LiNbO3-type MgTiO3 [R3c] by rSCAN => ΔEf -3.27 eV/atom; vs experiment: MgTiO3 (R-3): formation enthalpy = -1570 kJ/mol (298 K, Kubaschewski's thermochemical tables)